Simulation summary

[HSE06] AuPt (P6₃/mmc, No. 194), (101̄0) surface, thickness t = 9.7 Å (remark: doubtful: it includes the strain energy of another functional's geometry): γ_surf = 1.11 J/m²
[N12-SX] CuFSeSr (P4/nmm, No. 129), (100) surface, thickness t = 4.0 Å: computed smallest valence-to-conduction band gap at the same k-point = 1.818 eV; vs lab value: CuFSeSr (P4/nmm): optical gap 2.8 eV (at an unstated temperature, by optical transmission, on a film)
[TPSS] Sn6GeSi3 (R3m), neutral Si vacancy (next to 3 Si and 1 Sn), 30-atom cell, from the pure elements (remark: doubtful: it includes the strain energy of another functional's geometry): formation enthalpy = 1.28 eV
[r2SCAN] AgB₂Ba₂O₆ (C2/m, No. 12), germanium atom occupying a boron lattice site, 1 in every 6 substituted: substitution energy E_sub = 2.34 eV
[HSE06] As₂BiSeY₄ (P2/m, No. 10), neutral selenium on the arsenic site (site 2 of 2), 32-atom supercell, referenced to the pure elements (remark: doubtful: it includes the strain energy of another functional's geometry): formation enthalpy = -0.24 eV
[PBEsol] Al₄InP₃Sb₂ (R3m, No. 160), (112̄0) surface, thickness t = 6.2 Å: computed bandgap energy = 0.16 eV
[r2SCAN+rVV10] Ag2CO3 (P21/m) (remark: doubtful: it includes the strain energy of another functional's geometry): formation enthalpy = -0.89 eV/atom; vs lab value: formation enthalpy -0.8737 eV/atom (powder, 298 K, standard thermochemical value)
[r2SCAN] HfNi₂Si₄Ti₃ (Amm2, No. 38): DOS within ~0.4 eV of E_F = 0.493 states/eV per atom, Voigt–Reuss–Hill shear modulus = 108.2 GPa, VRH-averaged elastic modulus E = 268.0 GPa, Ti₂NiSi₂–Hf₂NiSi₂ mixing energy (P4/mbm endmembers as reference) = 1.994 meV/atom, Poisson's ratio from the Hill-averaged bulk and shear moduli = 0.238, aggregate compressional wave velocity V_P = 6.981 km/s
[r2SCAN] MgPb₃S₂Se₂ (R3̄m, No. 166), (101̄0) surface, thickness t = 5.9 Å: γ_surf = 0.43 J/m²
[PET-OMAD-S (machine-learned potential)] GeTe₄Y₅ (I4/m, No. 87), (001) surface, thickness t = 6.0 Å: γ_surf = 0.48 J/m²
[PET-OMat-S (machine-learned potential)] CaGaScZn (F4̄3m, No. 216), (110) surface, thickness t = 9.7 Å: γ_surf = 0.73 J/m²
[HSE06] Co₂GaSc₃ (P4/mmm, No. 123), neutral scandium on the gallium site, supercell of 24 atoms: DOS within ~0.4 eV of E_F = 0.364 states/eV per atom, electron spin polarization in an energy window around E_F = 41.78 %, maximum local spin moment = 1.505 μB
[r2SCAN] CrCu₄Se₄ (I4̄2m, No. 121), neutral copper on the selenium site, 36-atom supercell, referenced to the pure elements: formation enthalpy = 3.09 eV
[HSE06+D3(BJ)] AgI (P6₃mc, No. 186), neutral silver vacancy (site 2 of 2), supercell of 32 atoms: computed largest gap near E_F = 2.554 eV, computed highest occupied to lowest unoccupied eigenvalue gap = 0.000 eV; vs lab value: undoped AgI (phase not stated): band gap 2.8 eV (298 K)
[PBEsol] AlAs₃Ga₄N₂ (R3m, No. 160), neutral arsenic vacancy (site 2 of 3), 30-atom supercell, referenced to the pure elements (remark: doubtful: it relaxed to a cell whose proportions differ from the given one's by over 8%): formation enthalpy = 1.48 eV
[HSE06] COTi₄ (I4₁md, No. 109): DOS within ~0.4 eV of E_F = 0.343 states/eV per atom
[optB88-vdW] La₂RhSn₄ (Amm2, No. 38), (010) surface, thickness t = 4.6 Å: WF = 3.35 eV
[r2SCAN] GeNb₂Si₂TaTi₃ (Amm2, No. 38): formation enthalpy = -0.67 eV/atom
[optB88-vdW] Y6As5Bi (C2/m), (010) surface, 18.6 Å film: DOS within ~0.2 eV of E_F = 0.181 states/eV per atom
[N12-SX] AgCl₆CoRb₂ (P3̄m1, No. 164), (101̄0) surface, thickness t = 5.9 Å: E_vac − E_CBM = 3.03 eV
[PBEsol] FeIr₂Ti₃ (P4/mmm, No. 123), (110) surface, thickness t = 10.3 Å: γ_surf = 2.54 J/m²
[PBEsol] Pd2Au8Al (C2/m): formation enthalpy = -0.16 eV/atom
[PBEsol] Co₅Fe₇Ni₂ (P4/mmm, No. 123): formation enthalpy = 0.01 eV/atom
[r2SCAN] O₄TiW (P2₁, No. 4), neutral titanium vacancy, 24-atom supercell, referenced to the pure elements: formation enthalpy = 4.35 eV